Computed values

crystal; space group; system; theory; remark; result; experimental value
Ru5Co; P4/mmm, no. 123; -; PBEsol; -; V/N 12.9 Å³ per atom; -
Hg2SiSe4; I-4, no. 82; -; PBEsol; -; V/N 25.5 Å³ per atom; -
BaMn2Bi2; I4/mmm, no. 139; under 0.5 GPa pressure; HSE06; -; "computed direct band gap 0.875 eV; maximum atom-resolved spin moment 4.588 μB"; BaMn2Bi2 (ThCr2Si2-type, I4/mmm) at ambient pressure: ordered moment 3.83 μB (single crystal, for Mn, 4 K, single-crystal neutron diffraction)
Sc2AlO; P6_3/mmc, no. 194; -; r2SCAN; -; V/N 15.6 Å³ per atom; -
ordered In0.25Al0.75Sb; P-43m, no. 215; under 2 GPa pressure; GW (G₀W₀@HSE06); -; computed energy band gap 1.60 eV; -
A15 Ta3Sn; -; [111] axis strained uniaxially by -1.5%; PBEsol; doubtful: a reported test of magnetic order or of stability may not show what is said of it; "energy relative to the unstrained structure -1.387 meV/atom; uniaxial stress σ (positive in tension) 0.251 GPa"; -
BaAcGaO4; I4mm, no. 107; -; PBEsol; -; total (electronic + ionic) dielectric constant 26.7; -
TaVMoS6; P3m1, no. 156; -; PBEsol; -; magnetic moment per atom 0.09 μ_B/atom; -
ScTiMn4; F-43m, no. 216; -; PBEsol; -; "elastic stiffness constant C44 49.53 GPa; maximum atom-resolved spin moment 0.452 μB; Poisson's ratio (Hill) 0.399; polycrystalline longitudinal elastic wave velocity v_l 6.222 km/s; isotropic aggregate V_S 2.553 km/s; elastic-constant Debye temperature T_D 367.7 K"; -
ZnTiO3; Cmc21; +3% uniaxial strain along [010]; SevenNet-0+D3(BJ) (machine-learned potential); -; V/N 10.8 Å³ per atom; -
AlBN2; P3m1, no. 156; -; PBEsol; -; V/N 8.2 Å³ per atom; -
TiO2(B); -; -; MVS; -; computed direct band gap 3.511 eV; TiO2 (anatase, I41/amd): smallest direct gap 3.98 eV (experiment quoted from earlier work)